First-principles data

| Formula | Space group | System | Theory | Remark | Result | experimental value |
|---|---|---|---|---|---|---|
| ordered Ba₀.₅Sr₀.₅F | R3̄m, no. 166 | - | PET-MAD-S 1.6 (machine-learned potential) | - | energy of formation -3.13 eV per atom | - |
| ordered Ga₀.₄Al₀.₆N | C2/m, no. 12 | - | HSE | - | volume 8.7 Å³ per atom | - |
| B₂PAs | I4̄2d, no. 122 | -0.8% uniaxial strain parallel to [001] | HSE | - | lattice constant a 4.651 Å; lattice constant c 9.199 Å; density 4.256 g/cm³; mean distance to the nearest neighbour 1.983 Å; shortest distance from P to its first shell of neighbours 1.958 Å; longest distance from P to its first shell of neighbours 1.958 Å | - |
| IrCo₂Ni₂Al₅ | R3m, no. 160 | - | PET-OMat-S (machine-learned potential) | - | lowest optical phonon at the zone centre (negative if imaginary) 93.37 cm⁻¹ | - |
| NbCu₂ | P6/mmm, no. 191 | - | BLYP | - | lowest optical phonon at the zone centre (negative if imaginary) 73.76 cm⁻¹ | - |
| Cr₂NiAu | P4/mmm, no. 123 | uniaxial [110] strain of +2.4%, laterally clamped | rev-vdW-DF2 | - | net moment 0.00 μB per atom | - |
| HgZn₂Te₃ | Cm, no. 8 | ordered Cm structure | GGA-PBEsol | - | energy of formation -0.31 eV per atom | - |
| V₅S₄ | I4/m, no. 87 | - | GGA-PBEsol | - | volume 13.6 Å³ per atom | volume = 14.47 Å³/atom (diffraction) |
| Nb5CN4 | R-3m | at 5 GPa | DFT-LDA | - | density of states within about 0.2 eV of the Fermi level 0.416 states/eV per atom | - |
| Mg₂CdZnO₄ | P3m1, no. 156 | (0001) plane strained biaxially by +2.4% | GGA-PBEsol | doubtful | static permittivity 8.9 | - |
| Ca₂IrInO₆ | C2/m, no. 12 | - | r²SCAN | - | volume 12.5 Å³ per atom | - |
| Hf3Al5 | Pmmm | - | SevenNet-l3i5 (machine-learned potential) | - | energy of formation -0.41 eV per atom | - |